Simulation summary

crystal; symmetry; system; theory; computed band gap [eV]; observed
InGa4As5 (indium gallium arsenide); I-4; -; DFT (r2SCAN); 0.74; Ga0.8In0.2As (alloy, F-43m): band gap 1.13 eV (film, 300 K, direct, epitaxial single crystal on (100) GaAs, n = 1e17 to 1e18 cm-3, electroreflectance)
MgHgSi2P4; I-4; -; hybrid DFT (HSE06); 2.20; -
RbLa2TlSe4 (rubidium lanthanum thallium selenide); P-6m2; -; DFT-PBEsol; 1.86; -
MgSc2SeSTe2; P1; -; HLE17; 1.75; -
Rb2K2Sr3CaSb4; Fmm2; -; hybrid DFT (HSE06); 1.82; -
intermetallic SrMgAg5; I-4m2; -1.5% [001] uniaxial strain; mBEEF; 0.00; -
Hf2TiN3 (hafnium titanium nitride); I4/mmm; -; vdW-DF-cx; 0.00; -
Sc2O2S; C2/c; -; PBE0; 4.48; -
IrPtCu2; P4mm; -; hybrid DFT (HSE06); 0.00; -
Zn4O3S; I-42m; at 8 GPa; LMBJ; 2.78; -
Mg3Zn2S5 (magnesium zinc sulfide); I-4m2; -; M05-2X; 5.99; -
LaTaO4 (lanthanum tantalum oxide); I41/a; at 1.5 GPa; r²SCANh+SOC; 6.10; -
GeBi4Te7; P-3m1; (0001) plane strained biaxially by -2%; hybrid DFT (HSE06); 1.08; unstrained GeBi4Te7 (P-3m1): band gap 0.22 eV (0 K, intrinsic conductivity against temperature)
VMoGe4 (vanadium molybdenum germanide); C2/m; -; hybrid DFT (HSE06); 0.00; -
TeSe3; R-3c; -; HSE12; 0.00; -
intermetallic Mg2CoSn; P63/mmc; -; PBEsol+DMFT; 0.00; -
N; C2/c; uniaxial [001] strain of +2%, laterally clamped; revPBE0; 10.46; N2 (Pa-3): optical gap 8.5 eV (film, 6 K, VUV absorption)
PdGe2TeS4Se; P1; -; PBEsol+DMFT; 0.45; -
H2CdO2; Cm; under biaxial strain of +3% in the (001) plane, other dimensions fixed; hybrid DFT (HSE06); 3.35; H2CdO2 (P-3m1): band gap 4.45 eV (nanostructure, 40 nm, optical absorption)
tetragonal SiS2; I-42d; uniaxial [100] strain of +1%, laterally clamped; hybrid DFT (HSE06); 4.24; -
BaCaZnBi2; Cmc21; -; HISS; 0.59; -
ScSi2TaO8; I-4m2; -; hybrid DFT (HSE06); 5.35; -
Cs2Cd2SPo2; C2/m; -; mBJ; 2.00; -
ScRuRh2B (scandium ruthenium rhodium boride); P4/mmm; -; HSE12+SOC; 0.00; -